Computed values

## In3AlP4 (space group P-4m2, tetragonal), on the lattice of Ga3AlP4
GW (G0W0 from PBEsol) results
calculated minimum direct band gap: 2.025 eV
expt.: In3AlP4 (alloy, P63mc): band gap = 2.05 eV (nanostructure, 300 K, cathodoluminescence)

## Na2HgCl3 (space group P-3m1, trigonal)
PET-OMAD-S (machine-learned potential) results
elastic constant C44: 10.62 GPa

## CdZn4S5 (space group R3m)
DFT (LDA) results
direction-averaged hole mass mh (harmonic mean): 0.522 m_0

## ZnGaPS (space group R3m, rhombohedral), -1.5% biaxial strain in the (0001) plane
DFT-PBEsol results
ΔE vs. the undeformed cell: 5.361 meV per atom
average in-plane stress (tensile positive): -2.803 GPa

## HfTaMoC3 (space group P-3m1), at 15 GPa
DFT-r2SCAN results
DOS near EF (about ±0.4 eV): 0.318 states/eV per atom

## L12 NiAu3, +3% uniaxial strain along [110]
DFT-PBE results
remark: doubtful
DOS near EF (about ±0.2 eV): 0.605 states/eV per atom
avg. Fermi velocity vF: 5.131 10⁵ m/s

## La2CoIn5Ga5 (space group I-4m2, tetragonal)
DFT (LDA) results
calculated bandgap energy: 0.00 eV

## AlBP2 (space group R3m, rhombohedral), at 4.5 GPa
PBE+D3(BJ) results
calculated bandgap energy: 0.27 eV

## CSi2O6 (space group C2)
DFT-r2SCAN results
electron effective mass m*: 0.52 m_0

## δ-TiH2
SevenNet-l3i5 (machine-learned potential) results
lowest optical phonon frequency at Γ (imaginary shown as negative): 1074 cm-1

## Ta2Pt2SSe7 (space group Pm, monoclinic), +1.5% biaxial strain in the (001) plane
optB88-vdW results
DOS near EF (about ±0.4 eV): 0.362 states/eV per atom

## Sr3ZrTi2O9 (space group P-3m1), -3% uniaxial strain along [0001]
DFT (LDA) results
electron effective mass m*: 0.53 m_0